Boltzmann equation in PET-OMAD (on a structure that the potential relaxed and DFT didn't) run on Na3InO2F2 (space group R-3m), temperature: 300 finished: mean LTC at 300 K (phonon Boltzmann equation, machine-learned force field) = 6.00 W/m-K, κL along the highest-κL direction (BTE, MLIP, 300 K) = 8.00 W/m-K, Boltzmann-transport lattice thermal conductivity κl along the poorest-conducting direction at 300 K from a machine-learned force field = 1.90 W/m-K, highest-to-lowest directional ratio of lattice thermal conductivity κl at 300 K obtained by solving the BTE with a machine learning potential (MLP) = 4.29, isotopically pure mean κL at 300 K (MLIP, BTE) = 6.00 W/m-K, average fractional linewidth Γ/ω at T = 300 K from the phonon BTE with an ML potential = 3.4 %
r2SCAN+rVV10 run on potassium dichloroiodate (space group Pnma) finished: V/N = 30.3 A^3/atom [expt.: KICl2 (P21/c): volume 33.47 Å³/atom (diffraction)]
PBEsol run on NbRh (space group P4/mmm) finished: Allen–Dynes logarithmic average frequency = 13.4 meV, clean-limit London penetration depth = 34 nm, ξ_clean = 91 nm, superconducting gap anisotropy on the Fermi surface = 58 %, product λ⟨ω²⟩ of EPC constant and mean square phonon frequency = 207 meV²
r2SCAN run on K3TbF6 (space group R3) finished: high-frequency dielectric constant ε∞ = 1.92, frequency of the lowest-lying optic mode at the zone centre = 92 cm-1, ω_max(Γ) with LO–TO splitting = 466 cm-1, average polar-mode frequency ⟨ω⟩ = 151 cm-1
r2SCAN run on CsK2PdH3 (space group P4/mmm) finished: ΔEf = -0.29 eV/atom
r2SCAN run on NaTlCl4 (space group P4/nbm) (remark: without LO-TO splitting) finished: maximum zone-center phonon frequency (no LO-TO splitting) = 291 cm-1
anisotropic Eliashberg theory in PBEsol run on AcRuH3 (space group Pm-3m) finished: superconducting critical temperature Tc (anisotropic Migdal–Eliashberg) = 3.1 K
r2SCAN run on Y5Ru3 (space group P63/mcm) (remark: the magnetic order is undecided) finished: highest magnetic moment on any atom = 0.06 Bohr magnetons, magnetisation μ0M = 0.02 T, magnitude of the spin polarization at the Fermi level = 8 %, energy of the lowest non-ferromagnetic order relative to the ferromagnetic state = 1 meV per magnetic atom